Formula	Symmetry	System	Theory	Result	lab value
Mg3Rh3Bi	R-3m	-	r2SCAN meta-GGA	a 8.908 Å; c lattice constant 5.407 Å	-
kesterite ZnCu2GeS4	-	-	r2SCAN meta-GGA	a 5.307 Å; c lattice constant 10.53 Å	a = 5.342, c = 10.51 Å (X-ray diffraction)
Sn2Sc6Si	P31m	yttrium on the scandium site (12-fold site), 1 out of 18	DFT (PBEsol)	a 7.700 Å; c lattice constant 3.867 Å; average bond length at the dopant site (12 nearest neighbors) 3.200 Å; change in cell volume per atom 1.372 %	-
L10 CoPt	P4/mmm	Mo substituting for Co, 1 in 16	DFT (PBEsol)	a 2.660 Å; c lattice constant 3.694 Å; average bond length at the dopant site (12 nearest neighbors) 2.659 Å; change in cell volume per atom 0.900 %	-
VCs2Br6	Fm-3m	indium on the vanadium site, 1 out of 4	r2SCAN meta-GGA	a 10.80 Å; average bond length at the dopant site (6 nearest neighbors) 2.703 Å; change in cell volume per atom 1.541 %	-
In2Ga4As5Sb	Pm	-	r2SCAN meta-GGA	a 7.242 Å; b-axis length 4.155 Å; c lattice constant 10.22 Å	-
Bi4V2O11	P-1	Ge substituting for Bi (site 1 of 2), 1 in 8	HSE06 hybrid DFT	a 5.702 Å; b-axis length 5.924 Å; c lattice constant 8.315 Å; average bond length at the dopant site (7 nearest neighbors) 2.263 Å; change in cell volume per atom 2.135 %	-
Ni2PtCo3	-	(100)-oriented slab, slab thickness of about 11 Å, surface indexed in the ordered cell	DFT (PBEsol)	a 2.558 Å; b-axis length 7.024 Å; mean nearest-neighbour (NN) spacing 2.410 Å; thickness d from the bottommost to the topmost atom 9.836 Å	-
FeRuTe4	P2/m	iodine on the tellurium site (3-fold site), 1 out of 16	r2SCAN meta-GGA	a 5.356 Å; b-axis length 3.963 Å; c lattice constant 6.353 Å; average bond length at the dopant site (3 nearest neighbors) 2.639 Å; change in cell volume per atom 1.248 %	-
Sn2Si9C	P3m1	Co substituting for Si (site 6 of 9), 1 in 27	r2SCAN meta-GGA	a 3.830 Å; c lattice constant 19.15 Å; average bond length at the dopant site (4 nearest neighbors) 2.200 Å; change in cell volume per atom -1.053 %	-
TiZrGe2O8	Cm	-	DFT (PBEsol)	a 11.98 Å; b-axis length 3.805 Å; c lattice constant 6.632 Å	-
Pt6Mg2B	Fm-3m	-	r2SCAN meta-GGA	a 8.082 Å; crystal density 15.47 g cm⁻³; mean nearest-neighbour (NN) spacing 2.254 Å; average nearest-neighbor distance for platinum atoms 2.082 Å	-
hexagonal-diamond Ge	P63/mmc	substitutional beryllium atom, Be doping level: 6.25%	r2SCAN meta-GGA	a 3.933 Å; c lattice constant 6.587 Å; average bond length at the dopant site (4 nearest neighbors) 2.272 Å; change in cell volume per atom -3.092 %	-
CuAg2SbS4	I-42m	tellurium on the sulfur site, 1 out of 16	r2SCAN meta-GGA	a 5.496 Å; c lattice constant 12.10 Å; average bond length at the dopant site (4 nearest neighbors) 2.724 Å; change in cell volume per atom 2.037 %	-
InAuNiPd	Pmmm	-	r2SCAN meta-GGA	a 3.782 Å; b-axis length 4.013 Å; c lattice constant 4.101 Å	-
Hf5Se9Te	P3m1	-	r2SCAN+D3(BJ)	a 3.769 Å; c lattice constant 31.39 Å	-
Ir2Nb2Ca	I4/mmm	manganese on the iridium site, 1 out of 10	r2SCAN meta-GGA	a 4.435 Å; c lattice constant 10.34 Å; average bond length at the dopant site (5 nearest neighbors) 2.474 Å; change in cell volume per atom -1.249 %	-
β′-Mg9Si5	-	lead on the silicon site (site 3 of 3), 1 out of 10	r2SCAN meta-GGA	a 7.203 Å; c lattice constant 12.39 Å; average bond length at the dopant site (9 nearest neighbors) 2.958 Å; change in cell volume per atom 2.573 %	-
Re2CoO8	P-3	-	r2SCAN+rVV10	a 5.681 Å; c lattice constant 5.888 Å	-
K3ZrTa2O9	P-3m1	-	r2SCAN meta-GGA	a 5.734 Å; c lattice constant 7.029 Å	-
In3Au4Sb	Pmm2	-	r2SCAN meta-GGA	a 3.895 Å; b-axis length 4.144 Å; c lattice constant 10.66 Å	-
Au5SrBa4	P4/mmm	-	r2SCAN meta-GGA	a 3.962 Å; c lattice constant 19.68 Å; crystal density 8.716 g cm⁻³; mean nearest-neighbour (NN) spacing 3.403 Å; min. internuclear distance 3.308 Å	-
CdBaS2O8	P-1	-	r2SCAN meta-GGA	a 5.004 Å; b-axis length 5.004 Å; c lattice constant 8.020 Å; crystal density 4.522 g cm⁻³; mean nearest-neighbour (NN) spacing 1.667 Å; average distance d_avg from S to the 4 nearest atoms 1.479 Å	-
Ru2Si	Pnma	-	r2SCAN meta-GGA	a 5.272 Å; b-axis length 4.010 Å; c lattice constant 7.395 Å; crystal density 9.781 g cm⁻³; mean nearest-neighbour (NN) spacing 2.446 Å; average distance d_avg from Si to the 10 nearest atoms 2.583 Å	density 9.749 g/cm³ (X-ray)